Calculated properties

Co5NiGa6 (Cmmm) by DFT-r2SCAN → N(E_F) 0.24 per eV per atom
monoclinic CaAl2O4 (P21/m, #11) by r2SCAN shifted to the HSE06 gap → n_∞ 1.72, ε_∞ 2.95, real part of the complex refractive index at 589 nm 1.73, long-wavelength refractive-index anisotropy 0.023, optical birefringence at 589 nm 0.024, constringence 69 [lab value: CaAl2O4 (P21/c): refractive index 1.643 (at 589 nm, single value), size of the birefringence 0.02 (single crystal, at 589 nm)]
monoclinic HfZr5N4 (C2/m, #12) by DFT-r2SCAN → abs. cross section per particle volume (small sphere in water, 400–700 nm) 19 μm²/μm³, abs. cross section per particle volume (small sphere in water, 700–1350 nm) 5.5 μm²/μm³
SrGeO3 (P21/c) by DFT-r2SCAN → size of the Ge NMR quadrupolar coupling C_Q 73.4 MHz, max. NQR freq. (Ge) 11.7 MHz
monoclinic KNa2RhF6 (P21/c, #14) by DFT-r2SCAN → size of the Na NMR quadrupolar coupling C_Q 2.17 MHz, max. NQR freq. (Na) 1.11 MHz, EFG tensor eigenvalue V_zz for Rh -2.30 ×10²¹ V/m², quadrupole asymmetry parameter for rhodium 0.74
tetragonal VPd12Au3 (P4/mmm, #123) by DFT-r2SCAN → density of states at the Fermi level with spin-orbit coupling 1.22 per eV per atom
monoclinic C19H17BrO2 (P21, #4) by r2SCAN+rVV10 → hole effective mass along [100] 16 m_0
La2RuC (Immm) by r2SCAN+rVV10 → size of the Ru NMR quadrupolar coupling C_Q 323 MHz, max. NQR freq. (Ru) 96.7 MHz, EFG tensor eigenvalue V_zz for C -3.04 ×10²¹ V/m², quadrupole asymmetry parameter for carbon 0.01
monoclinic KNa2HfCl8 (P2/m, #10) by r2SCAN+rVV10 → volume per atom 26.9 Å^3/atom
tetragonal VMnPd2 (P4/mmm, #123) by DFT-r2SCAN → ε_2 at 0.5 eV excluding the intraband (Drude) term 38, ε_2 at 0.75 eV excluding the intraband (Drude) term 28, ε_2 at 1 eV excluding the intraband (Drude) term 22, ε_2 at 1.25 eV excluding the intraband (Drude) term 22, ε_2 at 1.5 eV excluding the intraband (Drude) term 24, ε_2 at 2 eV excluding the intraband (Drude) term 32
rhombohedral FrLaS2 (R-3m, #166) by r2SCAN+rVV10 → energy above the hull (EAH) 0.0 meV per atom, mass density 5.34 g/cc, DFT+SOC formation energy -2.152 eV/atom
tetragonal CaMgAu2Ga (I-4m2, #119) by DFT-r2SCAN → plasma frequency ω_p 5.78 eV, √⟨v_F²⟩ 7.54 ×10⁵ m/s, resistivity–mean free path product (ρλ) 11.9 ×10⁻¹⁶ Ω m², lowest Drude plasma frequency 5.58 eV, plasma frequency along the direction where it is highest 5.88 eV, resistivity–mean free path product along the best axis 11.0 ×10⁻¹⁶ Ω m²
tetragonal Ba2Ag3ZnSb4 (P-4m2, #115) by r2SCAN+rVV10 → optical dielectric constant (real part, 633 nm) 11, optical dielectric constant (imaginary part, 633 nm) 13
AgNbS3 (Cmcm) by DFT-r2SCAN → Ag 4d electron count per atom (filled states) 9.8, barycentre of the filled part of the Ag 4d band referenced to the Fermi energy -3.82 eV, Nb 4d electron count per atom (filled states) 3.8, S 3p electron count per atom (filled states) 4.5, barycentre of the filled part of the S 3p band referenced to the Fermi energy -3.71 eV
hexagonal Ti4SnGeC2 (P-6m2, #187) by DFT-r2SCAN → K_0 156 GPa
tetragonal Li2MgZrO4 (I-4m2, #119) by DFT-r2SCAN → m_h (∥ ab) 1.1 m_0
triclinic C10H14N8O2 (P-1, #2) by r2SCAN+rVV10 → EFG tensor eigenvalue V_zz for O -13.4 ×10²¹ V/m², quadrupole asymmetry parameter for oxygen 0.86, size of the O NMR quadrupolar coupling C_Q 8.28 MHz, max. NQR freq. (O) 2.24 MHz
La2MnCuN (P4/mmm) by DFT-r2SCAN → EFG tensor eigenvalue V_zz for La -23.8 ×10²¹ V/m², quadrupole asymmetry parameter for lanthanum 0.02, size of the La NMR quadrupolar coupling C_Q 118 MHz, max. NQR freq. (La) 25.4 MHz, EFG tensor eigenvalue V_zz for Mn -16.2 ×10²¹ V/m², quadrupole asymmetry parameter for manganese 0.00
C6H9ClN2 (P-1) by r2SCAN+rVV10 → volume per atom 9.4 Å^3/atom [lab value: volume 10.30 Å³/atom (296 K, diffraction)]
CsTl2MnBr6 (P21/c) by r2SCAN+U+rVV10 → average on-site plus induced spin moment μ_s per Mn 4 μ_B
monoclinic KNiGa2(PO4)3·2H2O (C2/c, #15) by r2SCAN+U → depth of the other spin channel's band edge below the valence band maximum 0.14 eV, energy separation between the spin-up and spin-down conduction band minima 0.18 eV
orthorhombic Cs2MoC2O4S5 (Pna21, #33) by DFT-r2SCAN → energy above the hull (EAH) 110 meV per atom, atomisation energy per atom 4.58 eV/atom, mass density 3.15 g/cc
cubic K3SbS3 (P213, #198) by r2SCAN+rVV10 → energy above the hull (EAH) 0.0 meV per atom, atomisation energy per atom 3.29 eV/atom, mass density 2.69 g/cc, DFT+SOC formation energy -1.171 eV/atom
tetragonal SrSiN2 (I-42d, #122) by DFT-r2SCAN → minimum silicon–nitrogen bond distance d_min 1.75 Å, minimum strontium–nitrogen bond distance d_min 2.61 Å
tetragonal Fe6GaGe (P4/mmm, #123) by DFT-r2SCAN → formation energy -0.10 eV/atom
tetragonal Sc10C3Bi4 (I4/mmm, #139) by DFT-r2SCAN → R at λ = 450 nm 37 %, R at λ = 550 nm 33 %, R at λ = 633 nm 33 %, R at λ = 650 nm 33 %
orthorhombic CsTl2AsO4 (Imm2, #44) by DFT-r2SCAN → energy above the hull (EAH) 29 meV per atom, atomisation energy per atom 3.77 eV/atom, mass density 6.56 g/cc, DFT+SOC formation energy -1.343 eV/atom
monoclinic TlCaTiCl6 (C2/c, #15) by r2SCAN+U+rVV10 → energy above the hull (EAH) 33 meV per atom, mass density 3.19 g/cc, DFT+SOC formation energy -1.976 eV/atom
tetragonal YAgMgF6 (P42nm, #102) by DFT-r2SCAN → band-gap shift per unit pressure -11.4 meV/GPa, theoretical dE_g/d ln V 0.88 eV, theoretical logarithmic volume derivative of the minimum direct bandgap 0.76 eV, B 77.9 GPa
monoclinic La6IrBr11 (C2/m, #12), 193Ir Mössbauer parameters by r2SCAN+rVV10 → Ir isomer shift δ (vs. Ir metal) 3.13 mm/s
monoclinic YGa2BO6 (C2/c, #15) by DFT-r2SCAN → volume per atom 11.4 Å^3/atom
double perovskite Ca2FeOsO6 (P21/c, #14) by r2SCAN+U → C11 271 GPa, C12 139 GPa, C13 116 GPa, C22 290 GPa, C23 122 GPa, C33 300 GPa